[HSE06@PBE] monoclinic ordered Mg0.25Cd0.75O (Pm): calculated E_gap = 1.62 eV
[HSE06@PBE] tetragonal TaAlO4 (P-421m): calculated E_gap = 5.54 eV
[r²SCAN] zinc-blende SiGe (F-43m): calculated E_gap = 0.78 eV [expt.: Si0.5Ge0.5 (alloy, amorphous): optical gap 1.45 eV (film, hydrogenated a-Si,Ge:H, about 50 at.% Ge, glow discharge, Tauc plot)]
[HSE06@PBE] ilmenite-type MgGeO3, uniaxial [11-20] strain of +1.5%, laterally clamped: calculated E_gap = 5.85 eV [expt.: unstrained MgGeO3 (Pbca): optical gap 5.68 eV (polycrystal, 295 K, diffuse reflectance)]
[HSE06@PBE] BaPbSn2O6 (P4/mmm), +1.6% biaxial strain in the (001) plane, other dimensions held: calculated E_gap = 1.97 eV
[GW (G0W0 from PBE)] 2H-SiC, +1.5% equibiaxial strain in (0001): calculated E_gap = 3.24 eV [expt.: unstrained SiC (2H, P63mc): band gap 3.3 eV (298 K, indirect, approximate)]
[PBE0@PBE] monoclinic In2Na3Cl5 (C2/m): calculated E_gap = 4.19 eV
[PBEsol+D3(BJ)] cubic ordered Ga0.25Al0.75N (P-43m): calculated E_gap = 3.34 eV [expt.: Ga0.25Al0.75N (alloy, wurtzite, P63mc): band gap 5.25 eV (film, 300 K, deep-UV photoluminescence)]
[HSEsol] CaSnO2 (P4mm): calculated E_gap = 2.33 eV
[PBE+rVV10L] trigonal Ru2HfN3 (P-3m1): calculated E_gap = 0.00 eV
[GGA-PBE] tetragonal Hf2InCsO6 (P4/mmm), under an applied pressure of 9 GPa: calculated E_gap = 0.33 eV
[HSE06@PBE] In2GaAlO6 (P-6m2), -1.5% biaxial strain in the (11-20) plane: calculated E_gap = 3.26 eV
[GGA-PBE] LiFePO4 (I-4), spins alternating (001) planes: calculated E_gap = 0.25 eV
[SCC-DFTB (tight binding)] 2H-Ag, uniaxial strain ε = +0.5% along [0001]: calculated E_gap = 0.00 eV [expt.: unstrained Ag (Fm-3m): band gap 0 eV (a metal, no gap)]
[r²SCAN] cubic NbAg3S4 (P-43m): calculated E_gap = 1.87 eV
[r2SCAN+SOC] hexagonal MoZrN2 (P-6m2): calculated E_gap = 0.00 eV
[GLLB-SC] 2H-WSe2 (P63/mmc), -3% equibiaxial strain in (0001): calculated E_gap = 1.26 eV [expt.: unstrained WSe2 (P63/mmc): band gap 1.2 eV (indirect)]
[HSE] orthorhombic KCO2 (Pbam), under +3% shear between [010] and [001]: calculated E_gap = 4.48 eV
[GGA-PBEsol] Al4PAs3 (R3m), +1.5% biaxial strain in the (0001) plane: calculated E_gap = 1.26 eV
[r²SCAN] monoclinic ordered Hf0.5Ti0.5O2 (C2/m): calculated E_gap = 3.19 eV [expt.: Hf0.5Ti0.5O2 (orthorhombic, Pbcn): optical gap 3.42 eV (film, annealed, indirect allowed transition, XPS Hf:Ti 0.38:0.62, optical absorption)]
[GGA-PBEsol] Ga2SeTe2, 2D sheet, at the lattice parameters of Sb2SeTe2: calculated E_gap = 0.00 eV
[HSE06@PBE] monoclinic ordered SnS1.75Se0.25 (Pm), uniaxial strain ε = -1.5% along [100]: calculated E_gap = 1.49 eV
[HSE06@PBE] 1T-SnSe2 (P-3m1): calculated E_gap = 0.92 eV [expt.: band gap 1.31 eV (indirect absorption edge at 5-300 K)]
[GW (G0W0 from PBE)] SnPtS4 (P2/m), +1% biaxial strain in the (100) plane, other dimensions held: calculated E_gap = 1.37 eV